First-principles data

compound; symmetry; system; theory; remark; result; experiment
AlB2-type CrB2; -; -; revTPSS; -; Cr spin magnetic moment ms 1.30 μ_B; ordered moment = 0.5 μB (for Cr, in a cycloidal order, by neutron scattering, on a very thin sample)
Sr3Cr2O8; R-3m; -; r²SCANh; -; Cr spin magnetic moment ms 0.76 μ_B; -
rhombohedral Cr2(SO4)3; R-3, No. 148; -; DFT (PBE); -; Cr spin magnetic moment ms 2.38 μ_B; -
Ca3Cr2Si3O12 garnet; -; -; r²SCAN+D4; -; Cr spin magnetic moment ms 2.43 μ_B; -
orthorhombic CrOCl; Pmmn, No. 59; -; r²SCAN+rVV10; -; Cr spin magnetic moment ms 2.44 μ_B; -
cubic ZnCr2O4; Fd-3m, No. 227; -; r²SCANh; -; Cr spin magnetic moment ms 2.44 μ_B; -
rhombohedral Cr2O3; R-3c, No. 167; lattice parameters and atomic positions from r2SCAN+U; r²SCAN with its own U and V; -; Cr spin magnetic moment ms 2.48 μ_B; ordered moment = 2.8 μB (corundum, for Cr, neutron diffraction)
A15 Cr3Si; -; -; PBE0; -; Cr spin magnetic moment ms 3.26 μ_B; -
Cr2GaC; P63/mmc; -; LAK; -; Cr spin magnetic moment ms 2.05 μ_B; -
orthorhombic Cr3C2; -; -; AM05; -; "Cr spin magnetic moment ms 0.00 μ_B; C spin magnetic moment ms 0.00 μ_B"; -
orthorhombic Cr7C3; Pnma, No. 62; -; BEEF-vdW; -; Cr spin magnetic moment ms 0.00 μ_B; -
rutile CrO2; P42/mnm; -; MS2; -; Cr spin magnetic moment ms 1.75 μ_B; -
zircon-type YCrO4; -; -; RPBE; -; Cr spin magnetic moment ms 0.76 μ_B; -
orthorhombic CrCl2; Pnnm, No. 58; -; r²SCAN0; -; Cr spin magnetic moment ms 3.48 μ_B; ordered moment = 3.86 μB (distorted rutile, for Cr)
marcasite CrSb2; -; -; PBE0; -; Cr spin magnetic moment ms 3.42 μ_B; ordered moment = 1.94 μB (marcasite, for Cr, neutron diffraction)
spinel CdCr2Se4; Fd-3m, No. 227; -; revTPSS; -; Cr spin magnetic moment ms 2.84 μ_B; -
cubic Cr3Ir; Pm-3n, No. 223; -; r2SCAN meta-GGA; -; Cr spin magnetic moment ms 2.02 μ_B; -
CdCr2S4 thiospinel; -; -; rev-vdW-DF2; -; Cr spin magnetic moment ms 2.71 μ_B; ordered moment = 3 μB (normal cubic spinel, single crystal, for Cr, 2 K, SQUID magnetometry)
anti-NiAs-type CrH; -; -; revTPSS; -; Cr spin magnetic moment ms 0.00 μ_B; -
delafossite PdCrO2; -; -; DFT-LDA; -; Cr spin magnetic moment ms 1.89 μ_B; ordered moment = 2.2 μB (for Cr, at 2 K, by neutron diffraction, on a single crystal)
cubic HgCr2Se4; Fd-3m, No. 227; -; r²SCAN+rVV10; -; Cr spin magnetic moment ms 2.93 μ_B; ordered moment = 3 μB (for Cr, 2 K, saturation magnetization per Cr ion)
rhombohedral CrF3; R-3c, No. 167; -; optB88-vdW; -; Cr spin magnetic moment ms 2.33 μ_B; ordered moment = 3 μB (for Cr, 4.2 K)
CaTi2O4-type MgCr2O4; -; -; r²SCANh; -; Cr spin magnetic moment ms 2.38 μ_B; MgCr2O4 (phase not stated): ordered moment = 2.63 μB (for Cr, 4.2 K)
monoclinic CrCl3; C2/m, No. 12; -; revPBE; it relaxed far from the starting structure; Cr spin magnetic moment ms 2.71 μ_B; CrCl3 (R-3): ordered moment = 2.86 μB (single crystal, for Cr, 5.5 K, single-crystal neutron diffraction)